Computed values

With CHGNet 0.3.0 (machine-learned potential), we obtain for trigonal InAl3P4 (P3m1) ((11-20)-plane biaxial strain: +3%) a volume of 22.3 Å³ per atom.
Calculations on Te2Se7 (P1) (at 1 GPa) with PBEsol yield a volume of 24.8 Å³ per atom.
Calculations on Ge2Bi4Se3Te5 (R3m) with optB88-vdW yield a volume of 31.0 Å³ per atom.
Calculations on hexagonal TiWN2 (P-6m2) ((0001)-plane biaxial strain: -1%) with PBEsol yield a volume of 9.5 Å³ per atom.
With optB88-vdW, we obtain for LuNbSe4 (P-6m2) a volume of 25.0 Å³ per atom.
With spline MEAM (force field), we obtain for bcc tantalum (under 8 GPa pressure) a volume of 17.6 Å³ per atom. When Ta (Im-3m) at ambient pressure is measured, the volume is 18.01 Å³/atom (diffraction).
Calculations on rock salt indium antimonide with LDA yield a volume of 27.0 Å³ per atom. When InSb (F-43m) is measured, the volume is 34.12 Å³/atom (diffraction).
With MACE-MPA-0+D3(BJ) (machine-learned potential), we obtain for orthorhombic magnesium silicon nitride a volume of 10.6 Å³ per atom.
With PBE, we obtain for Cs2AgInCl6 double perovskite (Fm-3m) (at 0.5 GPa) a volume of 29.7 Å³ per atom. Measurements on Cs2AgInCl6 (Fm-3m) at ambient pressure find a volume of 28.68 Å³/atom (213 K, diffraction).
With PBE, we obtain for LiF2H (R-3m) (-2% biaxial strain in the (0001) plane) a volume of 8.5 Å³ per atom.
Calculations on rutile germanium dioxide with LDA yield a volume of 9.2 Å³ per atom. In experiments on GeO2 (P42/mnm), the volume is 9.23 Å³/atom (diffraction).
With PBE, we obtain for defect chalcopyrite cadmium gallium selenide a volume of 27.0 Å³ per atom. Measurements on CdGa2Se4 (I-4) find a volume of 25.28 Å³/atom (diffraction).
Calculations on delta-AuSn (uniaxial strain ∥ [1-100]: -2%) with PBE yield a volume of 23.8 Å³ per atom. Experimentally, unstrained AuSn (P63/mmc) has a volume of 22.35 Å³/atom (diffraction).
Calculations on cristobalite-type BPO4 (I-4) (+0.5% uniaxial strain along [100]) with MACE-MPA-0 (machine-learned potential) yield a volume of 11.1 Å³ per atom. When unstrained BPO4 (I-4) is measured, the volume is 10.38 Å³/atom (diffraction).
Calculations on hexagonal hafnium nitride (P6_3mc) with revPBE yield a volume of 15.1 Å³ per atom. Experiment gives HfN (Fm-3m) a volume of 11.53 Å³/atom (diffraction).
With LDA, we obtain for rutile-type silica (uniaxial strain ∥ [110]: -1.2%) a volume of 7.6 Å³ per atom. In experiments on unstrained SiO2 (P42/mnm), the volume is 7.75 Å³/atom (diffraction).
Calculations on Bi2Ru2O7 (Fd-3m) with LAK yield a volume of 12.8 Å³ per atom.
Calculations on HfMoN2 (P-6m2) (+2% biaxial strain in the (0001) plane) with r2SCAN yield a volume of 11.0 Å³ per atom.
With MACE-MPA-0+D3(BJ) (machine-learned potential), we obtain for Ba3ZrTi2O9 (Cmmm) a volume of 13.6 Å³ per atom.
Calculations on rock salt mercury sulfide (under 2 GPa pressure) with PET-OMat-S (machine-learned potential) yield a volume of 21.1 Å³ per atom. When HgS (F-43m) at ambient pressure is measured, the volume is 25.05 Å³/atom (diffraction).
With PBE, we obtain for cubic PtCoSi (F-43m) a volume of 13.9 Å³ per atom.
With PBEsol, we obtain for CrN (I4/mmm) a volume of 8.4 Å³ per atom. As measured, CrN (Fm-3m) has a volume of 8.92 Å³/atom (diffraction).
Calculations on RbBa4Sb3O (I4/mcm) with PBE yield a volume of 37.9 Å³ per atom.
With PBEsol, we obtain for 8H-silicon carbide (P6_3mc) (uniaxial strain ∥ [0001]: -3%) a volume of 10.1 Å³ per atom. Measurements on unstrained SiC (8-layer polytype, P63mc) find a volume of 10.34 Å³/atom (diffraction).